* ordered InP₀.₂₅As₀.₅Sb₀.₂₅ (space group Pmm2): DFT (PBE) formation energy from the elements -0.19 eV atom⁻¹
* Ta3BiN4O4 (space group Cm): rSCAN (remark: doubtful: it includes the strain energy of another functional's geometry) formation energy from the elements -1.52 eV atom⁻¹
* ScAlAs2 (space group R3m): PET-OMat-S (machine-learned potential) formation energy from the elements -0.62 eV atom⁻¹
* ScBP₂ (space group P-3m1): PET-OMat-S (machine-learned potential) (remark: doubtful: it includes the strain energy of another functional's geometry) formation energy from the elements -0.41 eV atom⁻¹
* WMoS2Se2 (space group P3m1): r²SCAN+rVV10 (remark: doubtful: it includes the strain energy of another functional's geometry) formation energy from the elements -0.83 eV atom⁻¹
* TaAs (space group I4₁md): DFT (PBEsol) formation energy from the elements -0.60 eV atom⁻¹
* Sr₂ZrTaO₆ (space group P4/mmm): DFT (PBEsol) formation energy from the elements -3.15 eV atom⁻¹
* Ag₃Cu₂In (space group P-6m2): DFT-LDA (remark: doubtful: it includes the strain energy of another functional's geometry) formation energy from the elements 0.19 eV atom⁻¹
* AuSn (space group R-3m): DFT (PBE) formation energy from the elements -0.09 eV atom⁻¹ [experimental value: AuSn (P63/mmc): formation enthalpy = -30.5 kJ/mol (at 273 K, by metal solution calorimetry)]
* Hf2N2O (space group Imm2): DFT (PBE) formation energy from the elements -1.97 eV atom⁻¹
* ScGeInTe₄ (space group I-4m2): BLYP (remark: doubtful: it includes the strain energy of another functional's geometry) formation energy from the elements -0.35 eV atom⁻¹
* ordered Sc₀.₆Ga₀.₄N (space group I4/mmm): PET-OMat-S+D3(BJ) (machine-learned potential) formation energy from the elements -1.29 eV atom⁻¹